| Formula | Space group | System | Theory | Remark | Result | expt. |
|---|---|---|---|---|---|---|
| RbRh8Al6Te2 | No. 123 | - | r2SCAN meta-GGA | - | surface energy γ of the lowest-energy face in its most stable termination 0.25 J/m^2; work function of the most stable termination of the lowest-energy surface 1.23 eV | - |
| Na4Mn11O24 | No. 12 | - | r2SCAN+U | - | theoretical density 3.76 g/cc; energy relative to competing phases 12 meV per atom | - |
| AcI3 | P63/m | - | r2SCAN meta-GGA | - | theoretical density 5.83 g/cc; energy relative to competing phases -305 meV per atom; cohesive energy (E_coh) 3.68 eV per atom | - |
| GaAl3O6 (21-1) | No. 7 | - | r2SCAN meta-GGA | - | surface formation energy 1.68 J/m^2 | - |
| Mn3O2(TeO3)2 | C2/m | - | r2SCAN+U+rVV10 | the magnetic order is undecided | maximum local magnetic moment 4.08 Bohr magnetons; saturation magnetisation μ_0M_s 0.19 T; ferromagnetic stabilization energy relative to the lowest competing magnetic order -13 meV per magnetic atom | - |
| CrVSbO8 | No. 20 | - | r2SCAN+rVV10 | - | mean atomic volume 15.9 A^3/atom | - |
| Zr2CN | No. 166 | - | r2SCAN meta-GGA | - | bulk elastic modulus 247 GPa | - |
| Mg3Be4P4H2 | No. 166 | - | r2SCAN meta-GGA | - | mean specific surface energy of the Wulff polyhedron 0.54 J/m^2; percentage of total facet area from the dominant form in the equilibrium morphology 79 %; flatness of the Wulff polyhedron 1.09; elongation of the Wulff shape 1; Wadell sphericity of the Wulff polyhedron 0.85; formation energy ΔEf for a 5 nm crystallite -0.407 eV per atom | - |
| BaGd2NiO5 | No. 71 | - | r2SCAN meta-GGA | - | maximum local magnetic moment 6.86 Bohr magnetons; saturation magnetisation μ_0M_s 0.00 T; ferromagnetic stabilization energy relative to the lowest competing magnetic order -32 meV per magnetic atom | - |
| ThCuAsO | No. 129 | - | r2SCAN meta-GGA | - | magnetic moment 0.00 μB per atom | - |
| La3Si6N11 | No. 100 | site: La1 | an estimate of Ce³⁺'s light (r2SCAN+U ΔSCF and a learned potential's force constants, scaled to measurement) | - | estimated Ce³⁺ 5d→4f emission energy 2.37 eV | - |
| K6CaHg4Se4 | No. 215 | - | HSE06 hybrid DFT | - | calculated energy band gap 2.67 eV | - |
| ZrSi2-type TiGe2 (131) | - | - | r2SCAN meta-GGA | on (131), next to Ge and Ti | DFT-r2SCAN energy of side-by-side H2 dissociation products -0.01 eV | - |
| Ca3MgTe4 | No. 65 | - | r2SCAN meta-GGA | - | shear modulus of elasticity 27 GPa; tensile modulus 66 GPa | - |
| AlVMoO7 | No. 2 | - | r2SCAN meta-GGA | - | mean atomic volume 13.3 A^3/atom | AlVMoO7 (Pnma): volume 13.99 Å³/atom (293 K, diffraction) |
| Ru2Ir2Si3P (30-1) | No. 14 | - | r2SCAN meta-GGA | - | surface formation energy 2.00 J/m^2 | - |
| GdBi18Sb5Se36 | No. 6 | - | r2SCAN+rVV10 | - | bulk elastic modulus 32 GPa | - |
| Th2Tc2CoNiSi4 (001) | No. 72 | - | r2SCAN meta-GGA | - | surface formation energy 1.65 J/m^2 | - |
| Ra2P | No. 122 | - | r2SCAN+D4 | - | ΔEf -0.87 eV per atom | - |
| Y3Ni2Sn3 | No. 63 | - | r2SCAN meta-GGA | - | magnetic moment 0.00 μB per atom | - |
| Ba2Pd5Ge4 | No. 64 | - | r2SCAN meta-GGA | - | ΔEf -0.71 eV per atom | - |
| PbGe4O10 | No. 58 | - | r2SCAN+rVV10 | - | magnetic moment 0.00 μB per atom | - |
| SnIr2Te2S (010) | No. 7 | - | RPBE | - | ΔE_C (RPBE) 3.22 eV | - |
| CdI2-type GeI2 | No. 164 | - | r2SCAN+rVV10 | - | magnetic moment 0.00 μB per atom | - |
| Mg12Zn3InSe16 | No. 160 | - | r2SCAN meta-GGA | - | ΔEf -1.26 eV per atom | - |
| Zn5Al18O32 | No. 160 | - | HSE06 hybrid DFT | - | ΔEf -2.88 eV per atom | - |
| Ni9Cu3O | P-31m | (0001) surface, slab: large | RPBE | - | ΔE_O (RPBE) 0.23 eV; ΔE_OH* (RPBE) 0.00 eV; energy of adsorption of O minus that of OH using the Hammer–Hansen–Nørskov revised PBE (RPBE) functional 0.23 eV | - |
| NdAg9Au17 | No. 44 | - | r2SCAN meta-GGA | 4f levels left out | calculated energy band gap 0.00 eV | - |
| CaAu2Te2 | I41/amd | - | r2SCAN+rVV10 | - | theoretical density 7.93 g/cc; energy relative to competing phases 149 meV per atom; cohesive energy (E_coh) 3.59 eV per atom | - |
| Be2ZnP6 | No. 2 | - | r2SCAN meta-GGA | - | magnetic moment 0.00 μB per atom | - |
| Cd3I5 | No. 156 | - | r2SCAN+rVV10 | - | magnetic moment 0.00 μB per atom | - |
| normal spinel MgIn2O4 (210) | - | - | r2SCAN meta-GGA | - | surface formation energy 1.47 J/m^2 | - |